Calculated properties

According to PBEsol, NiCuAgPt [Pmmm] has a calculated band gap of 0.0 eV.
At the PBEsol level, GaB<sub>2</sub>P<sub>3</sub> [Cmc2<sub>1</sub>] (-1.2% biaxial strain in the (100) plane) shows an energy relative to the unstrained cell of 4.687 meV/atom and a mean in-plane stress, positive in tension of -4.231 GPa.
At the PET-OMat-S (machine-learned potential) level, γ-MgH2 [Pbcn] shows an energy relative to the rutile structure of 2.14 meV/atom.
According to PBEsol, ZrTiSi2 [Pmn21] (-0.8% biaxial strain in the (001) plane) has a calculated band gap of 0.0 eV.
At the PET-MAD-S 1.6 (machine-learned potential) level, Ag4Cu5Sn2Sb [Cm] (remark: doubtful: it relaxed to a cell whose proportions differ from the given one's by over 8%) shows a lowest optical phonon at the zone centre (negative if imaginary) of 22.74 cm⁻¹.
In experiments on ReSTe (F-43m) at ambient pressure, the volume is 21.11 Å³/atom (296 K, diffraction). According to PBE+D3(BJ), ReSTe [P-6m2] (at 4 GPa) has a volume of 19 Å³/atom.
According to PBEsol, a nanosheet of Ga<sub>4</sub>In<sub>2</sub>Se<sub>3</sub>S<sub>3</sub> (+3% uniaxial strain along a shortest lattice vector) has an energy relative to the unstrained cell of 5.160 meV/atom and a uniaxial stress, positive in tension of 1.857 N/m.
At the PBEsol level, elpasolite LaLiCs<sub>2</sub>Cl<sub>6</sub> (on the lattice of Cs2LiYCl6) shows a calculated band gap of 4.6 eV.
According to HSE06, a nanosheet of HgMgCl<sub>4</sub> has a calculated band gap of 4.2 eV.
At the PBEsol level, MoSb [P63/mmc] (remark: doubtful) shows a mean Fermi velocity of 3.530 10⁵ m/s.
In experiments on ZrSrO3 (Pnma), the volume is 13.79 Å³/atom (diffraction). According to r²SCAN, cubic ZrSrO<sub>3</sub> [Pm-3m] has a volume of 14 Å³/atom.
According to PBE, TaHfSi [Pnma] (remark: doubtful: it includes the strain energy of another functional's geometry) has a formation energy of -0.7 eV/atom.
At the PBE level, Sc<sub>2</sub>LuYO<sub>6</sub> [P-6m2] shows a mean electron effective mass of 0.91 m_e.
At the LDA level, ScSbSe<sub>2</sub>Te [P2/m] shows a volume of 27 Å³/atom.
At the LDA level, SnGeSe<sub>2</sub> [Pmc2<sub>1</sub>] shows a calculated smallest direct gap of 0.786 eV.
According to PBEsol, AlGaSc<sub>2</sub>O<sub>6</sub> [Cm] (+1.2% biaxial strain in the (100) plane) has a lattice constant a of 11.96 Å, a lattice constant b of 3.198 Å, a lattice constant c of 5.841 Å, a density of 4.227 g/cm³, a mean distance to the nearest neighbour of 1.898 Å and a shortest distance from O to its first shell of neighbours of 1.760 Å.